{"compound": "hexagonal IrCo intermetallic", "space_group": "P6₃/mmc", "system": "(10-10) facet, 9.2 Å thin film", "method": "DFT (PBE)", "remark": "not the ground state", "surface energy γ [J/m2]": 2.27}
{"compound": "monoclinic cobalt nickel silicide (CoNiSi₄)", "space_group": "C2/m", "system": "(0 0 1) facet, 6.4 Å thin film", "method": "MACE-MPA-0 (machine-learned potential)", "surface energy γ [J/m2]": 1.65}
{"compound": "monoclinic Ga₃Al₂PSbAs₃", "space_group": "Cm", "method": "PET-OMat-S (machine-learned potential)", "Voigt–Reuss–Hill shear modulus [GPa]": 37.54, "Young's modulus (Voigt–Reuss–Hill average) [GPa]": 93.20, "highest Γ-point phonon frequency of the simulation cell [1/cm]": 396.8, "enthalpy of mixing ΔH_mix from the Cm end members Ga₃Al₂PAs₄ and Ga₃Al₂PSb₄ [meV atom⁻¹]": 20.86, "Poisson's ratio (Hill)": 0.241, "Vickers hardness HV from an empirical formula [GPa]": 5.669}
{"compound": "cubic zinc cadmium oxide (ZnCd₃O₄)", "space_group": "P-43m", "method": "AM05", "formation energy [eV/atom]": -1.18}
{"compound": "trigonal Si₃CGe₂", "space_group": "P3m1", "system": "N on the C site (NC), at a (0001) biaxial strain of +2.25% (ordered structure's axes), site fraction 1/4", "method": "DFT (PBEsol)", "electronic density of states near the Fermi level (within about 0.4 eV) [states/eV per atom]": 0.132}
{"compound": "tetragonal titanium niobium oxide (TiNbO₄)", "space_group": "I-4m2", "method": "DFT (r2SCAN)", "volume [Å³ per atom]": 12.4}
{"compound": "trigonal gallium scandium oxide (GaScO₃)", "space_group": "P3m1", "system": "ultrathin sheet, 2-layer slab", "method": "PBE+D3(BJ)", "average nearest-neighbor distance [Å]": 1.908, "thickness t measured between outermost atomic centres [Å]": 11.47, "average spacing between neighboring layers [Å]": 6.949}
{"compound": "α-Sn", "space_group": "Fd-3m", "system": "(110) surface, 11.6 Å film, hydrogen-capped", "method": "PET-OMAD-S (machine-learned potential)", "surface energy referenced to the bulk and molecular H₂ [J/m2]": 0.498}
{"compound": "In2AlP3", "space_group": "P3m1", "method": "DFT-LDA", "calculated maximum bandgap in the neighbourhood of the Fermi energy [eV]": 1.014, "calculated highest occupied to lowest unoccupied eigenvalue gap [eV]": 1.014}
{"compound": "Al3PAs2", "space_group": "P3m1", "system": "(11-20) surface, 8.0 Å film", "method": "hybrid DFT (HSE06)", "E_vac − E_VBM [eV]": 5.96}
{"compound": "Ta3WC2", "space_group": "P3m1", "system": "neutral C vacancy (next to 3 Ta and 3 W), 24-atom cell, from the pure elements", "method": "SCAN", "remark": "doubtful: it includes the strain energy of another functional's geometry", "E_form [eV]": 2.53}
{"compound": "cubic tellurium", "space_group": "Pm-3m", "method": "r²SCAN+D3(BJ)", "electronic density of states near the Fermi level (within about 0.2 eV) [states/eV per atom]": 0.544, "mean Fermi speed [10⁵ m/s]": 16.09}
{"compound": "rhombohedral Al₄P₃As", "space_group": "R3m", "system": "neutral As vacancy defect (VAs), 32-site supercell", "method": "DFT (r2SCAN)", "remark": "doubtful", "net magnetic moment of the simulation cell (spin only) [μB]": 0.930}
{"compound": "rhombohedral Sn₃S₂Se₄", "space_group": "R3", "system": "ultrathin sheet, 1L", "method": "PBE+D3", "remark": "doubtful", "E_vac − E_VBM [eV]": 6.24}
{"compound": "NiTe2", "space_group": "Pa-3", "system": "neutral Ni-on-Te antisite, 24-atom cell, Te-rich", "method": "DFT-LDA", "remark": "doubtful: it includes the strain energy of another functional's geometry", "E_form [eV]": 2.96}
{"compound": "monoclinic W₂Mo₂Ge₃Si₅", "space_group": "Pm", "system": "neutral antisite Ge on the Mo sublattice (GeMo) (next to 3 Ge and 7 Si), 24-atom supercell, referenced to the pure elements", "method": "DFT (r2SCAN)", "E_form [eV]": 5.87}
{"compound": "orthorhombic Cs₄Cl₃Br", "space_group": "Pmmm", "system": "Se on the Br site (SeBr), 1-in-4 replacement", "method": "DFT-LDA", "energy of substitution [eV]": 3.34}
{"compound": "hexagonal boron nitride", "space_group": "P-6m2", "system": "ultrathin sheet, 2-layer slab", "method": "DFT-LDA", "CBM effective mass [mₑ]": 0.50}
{"compound": "gallium monophosphide", "system": "(1 1 0) facet, 7.8 Å thin film", "method": "DFT (PBE)", "E_vac − E_VBM [eV]": 5.37, "expt.": "ionisation energy 6.01 eV ((110) face)"}
{"compound": "rhombohedral Al₂PSb", "space_group": "R3m", "system": "(11-20) facet, 16.6 Å thin film", "method": "LAK", "remark": "doubtful: it includes the strain energy of another functional's geometry", "surface energy γ [J/m2]": 0.62}
{"compound": "hexagonal dilithium peroxide", "space_group": "P-62m", "system": "neutral Li vacancy defect (VLi) (site 2 of 2), 36-atom cell, Li-rich growth conditions", "method": "PET-OMat-S+D3(BJ) (machine-learned potential)", "E_form [eV]": 3.69}
{"compound": "Heusler MnNi₂Sb", "system": "(1 1 0) facet, 8.4 Å thin film", "method": "DFT (PBEsol)", "electronic density of states near the Fermi level (within about 0.2 eV) [states/eV per atom]": 0.636, "electron spin polarization in an energy window around EF [%]": -7.42, "maximum atom-resolved spin moment [μB]": 3.739}
{"compound": "Hf3ZrO4S2Te2", "space_group": "P1", "method": "DFT-LDA", "volumetric mass density [g/cm³]": 8.692, "average nearest-neighbor distance [Å]": 2.264, "unit cell dimension a [Å]": 5.753, "cell length b [Å]": 5.759, "c [Å]": 5.826, "mean Zr–neighbor distance (3 nearest neighbors) [Å]": 2.122}
{"compound": "cubic Li₂LuIn intermetallic", "space_group": "Fm-3m", "method": "DFT (PBE)", "unit cell dimension a [Å]": 6.773}
{"compound": "cubic MgTbPb intermetallic", "space_group": "F-43m", "method": "DFT (PBEsol)", "unit cell dimension a [Å]": 6.940, "volumetric mass density [g/cm³]": 7.758, "average nearest-neighbor distance [Å]": 3.005, "mean Mg–neighbor distance (8 nearest neighbors) [Å]": 3.005}
{"compound": "rhombohedral PbSnSTe", "space_group": "R3m", "system": "(11-20) facet, 8.8 Å thin film", "method": "hybrid DFT (HSE06)", "calculated minimum direct band gap [eV]": 1.596}
{"compound": "rhombohedral Ge₃SnSi₂N₈", "space_group": "R-3m", "method": "DFT (r2SCAN)", "formation energy [eV/atom]": -0.24}
{"compound": "orthorhombic indium gallium phosphide (In₄GaP₅)", "space_group": "Imm2", "system": "(1 0 0) facet, 6.1 Å thin film", "method": "DFT (PBEsol)", "electron affinity χ [eV]": 4.72}
{"compound": "hexagonal indium gallium selenide (InGaSe₂)", "space_group": "P6₃mc", "system": "ultrathin sheet, 2-layer slab", "method": "HSE06@PBE", "remark": "doubtful", "E_vac − E_VBM [eV]": 6.15}
{"compound": "tetragonal lead hafnium titanium oxide (Pb₂HfTiO₆)", "space_group": "I4mm", "method": "PW91", "remark": "doubtful: it includes the strain energy of another functional's geometry", "enthalpy of mixing ΔH_mix from the P4mm end members PbTiO₃ and PbHfO₃ [meV atom⁻¹]": 14.84}
{"compound": "rhombohedral carborundum", "space_group": "R3m", "system": "Bi on the Si site (BiSi), doped at 1 in 16, biaxially strained by +2% in the (111) plane", "method": "DFT (PBE)", "remark": "doubtful", "net magnetic moment of the simulation cell (spin only) [μB]": 0.026, "maximum atom-resolved spin moment [μB]": 0.001}
{"compound": "chalcopyrite copper aluminum selenide", "space_group": "I-42d", "system": "(1 1 0) facet, 3.9 Å thin film", "method": "PBE+D3(BJ)", "electron affinity χ [eV]": 3.39}